Formula & Symmetry & Case & Functional & Remark & Result & expt. \\
\hline
YSc$_2$BN$_4$ & I4/mmm & - & GGA-PBEsol & - & elastic constant C33 669.8 GPa; elastic constant C44 72.94 GPa; Poisson's ratio (Hill average) 0.262; longitudinal speed of sound in a polycrystal 8.081 km/s; transverse speed of sound in a polycrystal 4.587 km/s; elastic Debye temperature 677.2 K & - \\
TiRuIrAl & P4mm & - & PET-OMat-S (machine-learned potential) & - & volume 14 Å³/atom & - \\
InAl$_2$N$_3$ & Cm & +2.4% (010) biaxial strain & PBE0@PBE & - & calculated smallest direct gap 3.130 eV & - \\
In$_2$Al$_3$P$_2$As$_3$ & Cm & uniaxially strained by +1.6% along [001] & GGA-PBE & - & longest distance from Al to its first shell of neighbours 2.508 Å; mean transverse strain -0.321 % & - \\
MgLaLuO$_4$ & I4mm & - & GGA-PBE & - & lattice constant a 3.857 Å; lattice constant c 12.12 Å; density 7.411 g/cm³; mean distance to the nearest neighbour 2.065 Å & - \\
Pb$_5$Ge$_2$Si$_5$ & P3m1 & at p = 6 GPa & MACE-MPA-0 (machine-learned potential) & - & volume 25 Å³/atom & - \\
MoS2 & - & sheet, +1% uniaxial strain along a shortest lattice vector & RPBE & - & lowest optical phonon at the zone centre (negative if imaginary) 269.7 cm⁻¹ & - \\
TaNiAl$_2$ & I$\bar{4}$m2 & - & vdW-DF-C09 & doubtful: it includes the strain energy of another functional's geometry & formation energy -0.2 eV/atom & - \\
RbVNiO$_6$ & Imma & - & LDA & - & density 4.440 g/cm³; mean distance to the nearest neighbour 1.930 Å; lattice constant a 6.565 Å; lattice constant b 6.922 Å; mean distance from the Ni site to its 6 nearest neighbours 1.808 Å & - \\
LiAgMn$_2$F$_6$ & P2$_1$/m & - & PBE+U & - & largest spin moment on one atom 4.670 μB & - \\
HfPtS4 & P2/m & +1.6% biaxial strain in the (001) plane & PBE+D3(BJ) & - & hole mass (harmonic mean over directions) 0.590 m_e; energy relative to the unstrained cell 3.395 meV/atom; mean in-plane stress, positive in tension 1.676 GPa & - \\
SbNbAs2Cl2 & P-6m2 & - & PBE+D3(BJ) & - & formation energy -0.2 eV/atom & - \\
Al$_6$P$_3$As$_2$Sb & C2 & - & PBE+D3(BJ) & - & hole mass (harmonic mean over directions) 0.286 m_e & - \\
Ga$_3$Sb$_2$As & P3m1 & +1.5% (0001) biaxial strain & GGA-PBEsol & - & strain normal to the (0001) plane -0.779 % & - \\
HgCl & I4/mmm & - & LDA & - & mean electron effective mass 0.51 m_e & - \\
zinc blende AlAs & - & - & GFN1-xTB (tight binding) & - & volume 22 Å³/atom & volume = 22.67 Å³/atom (diffraction) \\
Sb$_2$Te$_3$ & - & 2D slab, biaxial strain ε$_∥$ = -1.5% & CHGNet 0.3.0 (machine-learned potential) & without LO-TO splitting & highest zone-center phonon frequency 127 cm-1 & - \\
Sn$_2$TeO$_5$ & C2/c & - & SevenNet-0 (machine-learned potential) & without LO-TO splitting & highest zone-center phonon frequency 592 cm-1 & - \\
BaNi$_2$PAs & P4mm & spin-unpolarized & rVV10 & doubtful & density of states within about 0.4 eV of the Fermi level 0.715 states/eV per atom & - \\
MgCdZnO$_3$ & P3m1 & - & r²SCAN & - & hole mass (harmonic mean over directions) 1.053 m_e & - \\
LuAg$_2$RuO$_4$ & C2/m & - & GGA-PBE & - & mean distance from the Ru site to its 6 nearest neighbours 2.081 Å & - \\
MoWCo$_4$ & F$\bar{4}$3m & - & GGA-PBEsol & - & density of states within about 0.2 eV of the Fermi level 1.684 states/eV per atom; spin polarisation near the Fermi level -12.13 %; largest spin moment on one atom 0.358 μB & - \\
Bi4Te2Se & R-3m & - & PBE+D3 & doubtful: it includes the strain energy of another functional's geometry & formation energy -0.2 eV/atom & - \\
Rb$_2$LiFe$_3$F$_{12}$ & C2/m & - & r²SCAN & - & net magnetic moment 0.3 μB/atom & - \\
Cd$_2$SeTe & P$\bar{4}$m2 & - & GGA-PBE & - & energy relative to the R3m structure -3.68 meV/atom & - \\
WSiC$_2$ & P6$_3$mc & - & GGA-PBE & - & lattice constant a 3.106 Å; lattice constant c 11.28 Å; density 8.310 g/cm³; mean distance to the nearest neighbour 1.944 Å; shortest distance from Si to its first shell of neighbours 1.884 Å; longest distance from Si to its first shell of neighbours 1.965 Å & - \\
WMo5 & C2/m & +1% biaxial strain in the (100) plane & r²SCAN & - & density of states within about 0.2 eV of the Fermi level 0.523 states/eV per atom; energy relative to the unstrained cell 4.221 meV/atom; mean in-plane stress, positive in tension 4.446 GPa & - \\
FeSbAs & Pmn2$_1$ & -1% (001) biaxial strain & GGA-PBE & without LO-TO splitting & highest zone-center phonon frequency 306 cm-1 & - \\
ScTeCl & - & 2D slab, uniaxial ΔL/L$_0$ = +1.2% along the in-plane direction orthogonal to a shortest lattice vector & HSE & - & electron affinity 4.5 eV & - \\
ZrTi$_2$NiSi$_4$ & Pm & under +3% shear between [100] and [010] & r²SCAN & - & calculated band gap 0.0 eV & - \\
Ti4Hf4CN7 & Amm2 & on the lattice of Ti4V4CN7 & GGA-PBEsol & - & mean distance to the nearest neighbour 2.042 Å; mean distance from the Hf site to its 6 nearest neighbours 2.096 Å & - \\
NaSn$_2$ & Fd$\bar{3}$m & - & GGA-PBE & - & volume 31 Å³/atom & NaSn2 (C2/m): volume = 28.91 Å³/atom (150 K, diffraction) \\